Computed values

Crystal, Space group, System, Functional, Remark, Result, experiment
beta-B₃Si, -, "bromine-for-boron substitution (BrB) (site 4 of 4), 1 out of 48", HSE06, -, computed widest DOS gap near the Fermi level E_F 1.044 eV; computed E_gap (HOMO-LUMO) 1.044 eV, undoped B3Si (Imma): band gap = 2.0 eV (diffuse reflectance)
Cs2Cu3SnF12, R-3m, "neutral Cs vacancy, 36-atom cell", PBEsol+D3(BJ), "not the ground state; doubtful: the moment doesn't fit the electron count, so bands are partly filled on this k-mesh", computed widest DOS gap near the Fermi level E_F 1.857 eV; computed E_gap (HOMO-LUMO) 0.000 eV, -
Ag2CO3, P21/m, -, r2SCAN, -, computed widest DOS gap near the Fermi level E_F 0.819 eV; computed E_gap (HOMO-LUMO) 0.819 eV, band gap = 2.5 eV (monoclinic)
GeSi₂N₄, P2₁/m, "tin-for-silicon substitution (SnSi) (site 1 of 2), 1 out of 8", PBEsol, -, computed widest DOS gap near the Fermi level E_F 3.104 eV; computed E_gap (HOMO-LUMO) 3.104 eV, -
Mg2Si, Fm-3m, "Se substituting for Si, 1 in 16", DD-r2SCANH, -, computed widest DOS gap near the Fermi level E_F 0.358 eV; largest on-site spin moment 0.000 μB, undoped Mg2Si (Fm-3m): band gap = 0.77 eV (extrapolated to 0 K)
Au₂Cs₃I, P4/mmm, "neutral missing gold atom (VAu), cell size N_atoms = 24", HSE06, -, computed widest DOS gap near the Fermi level E_F 2.137 eV; computed E_gap (HOMO-LUMO) 0.000 eV, -
ordered Cd₀.₄Zn₀.₆Te, Cm, "neutral hydrogen interstitial (Hᵢ), cell size N_atoms = 30", N12-SX, -, computed widest DOS gap near the Fermi level E_F 1.157 eV; computed E_gap (HOMO-LUMO) 1.157 eV; total magnetic moment per cell 1 μB, "Cd0.4Zn0.6Te (alloy, zinc blende, F-43m): optical gap = 1.7 eV (film, direct; thermally evaporated, annealed at 400 C in Ar, UV-VIS-NIR spectroscopy)"
Mg2SeTe, R-3m, "neutral Se vacancy, 52-atom cell", r2SCAN, -, computed widest DOS gap near the Fermi level E_F 0.694 eV; computed E_gap (HOMO-LUMO) 0.694 eV, -
Ga₂In₄PAs₅, Pmm2, "silicon-for-arsenic substitution (SiAs) (site 3 of 5), 1 out of 10", r2SCAN, -, computed widest DOS gap near the Fermi level E_F 0.298 eV; computed E_gap (HOMO-LUMO) 0.000 eV, -
GaAl4B3N8, Cm, "neutral N vacancy (site 5 of 8), 48-atom cell", r2SCAN+D3(BJ)-ATM, -, computed widest DOS gap near the Fermi level E_F 1.950 eV; computed E_gap (HOMO-LUMO) 1.092 eV, -
SnCd₆Si₅P₉As₃, P1, widely separated impurity pair, HISS, -, computed widest DOS gap near the Fermi level E_F 2.193 eV; computed E_gap (HOMO-LUMO) 2.193 eV, -
RbBe4As3, P4/mmm, "neutral Be interstitial, 64-atom cell", HSE06, -, computed widest DOS gap near the Fermi level E_F 1.066 eV; computed E_gap (HOMO-LUMO) 0.000 eV, -